## Ba2MoWO8 [I-4]
PET-MAD-S 1.6 (machine-learned potential) results
volume: 16.8 Å³/atom

## In3Ru [P4_2/mnm, #136]
MACE-MPA-0 (machine-learned potential) results
volume: 22.8 Å³/atom

## In6Se5 [C2/m, #12]
PET-MAD-S 1.6 (machine-learned potential) results
volume: 26.4 Å³/atom

## Al2Ga2MgO8Zn [Imm2, #44]
r2SCAN results
volume: 9.9 Å³/atom

## CHN5O3 [Cc], -2.4% uniaxial strain along [001]
r²SCAN+rVV10 results
volume: 10.5 Å³/atom
measured: unstrained CHN5O3 (Cc): volume = 11.22 Å³/atom (173 K, diffraction)

## BiNbO4 [I41/amd]
LAK results
volume: 16.2 Å³/atom
measured: BiNbO4 (P-1): volume = 13.55 Å³/atom (diffraction)

## C10H6S2 [P-1], at 0.5 GPa
rVV10 results
volume: 10.7 Å³/atom
measured: C10H6S2 (P-1) at ambient pressure: volume = 11.80 Å³/atom (298 K, diffraction)

## Fe4MnNi3 [Pmm2, #25]
MACE-MPA-0 (machine-learned potential) results
volume: 11.4 Å³/atom

## LaYRh2In4 [C2/m]
PET-OMat-S (machine-learned potential) results
volume: 22.9 Å³/atom

## Ag3Ba2NiSi2 [P3m1, #156]
PET-OMat-S (machine-learned potential) results
volume: 24.4 Å³/atom

## Se3Sr2 [P-1, #2]
HSE06 results
volume: 30.1 Å³/atom

## Mg2O6SiZr [R3, #146]
HSE06 results
volume: 9.9 Å³/atom

## Cd2Pb2SSe3 [Cm, #8], pressurized to 4.5 GPa
PET-MAD-S 1.6+D3(BJ) (machine-learned potential) results
volume: 23.3 Å³/atom

## BrI2In [P-1, #2], pressurized to 4 GPa
HSE06+D3 results
volume: 32.4 Å³/atom

## CoHf2Si2 [C2/m, #12], +1.5% isotropic strain within the (001) plane
r2SCAN results
volume: 15.6 Å³/atom

## Ge6PbSi5 [P3m1, #156]
r2SCAN results
volume: 22.8 Å³/atom

## Ga2STi4 [C2/m, #12]
r2SCAN results
volume: 16.0 Å³/atom

## CaAg2SnS4 [I222]
PET-OMAD-S (machine-learned potential) results
remark: doubtful: it relaxed to a cell whose proportions differ from the given one's by over 8%
volume: 22.4 Å³/atom

## Co6MnSc4Ti [P-3m1, #164]
PET-OMat-S (machine-learned potential) results
volume: 14.1 Å³/atom

## HgGaCl4 [P-1], +2.4% uniaxial strain along [100]
r²SCAN+D3(BJ) results
volume: 27.0 Å³/atom

## Cu2AlBSe4 [Ama2]
r2SCAN results
volume: 19.3 Å³/atom

## Sc2NiAl3 [R-3m]
r2SCAN results
volume: 16.6 Å³/atom

## Mo3ReSn4W4 [Amm2, #38]
PET-MAD-S 1.6 (machine-learned potential) results
volume: 18.7 Å³/atom

## As2O5S [Cm, #8], pressurized to 5 GPa
PBEsol results
remark: doubtful: it relaxed to a cell whose proportions differ from the given one's by over 8%
volume: 12.4 Å³/atom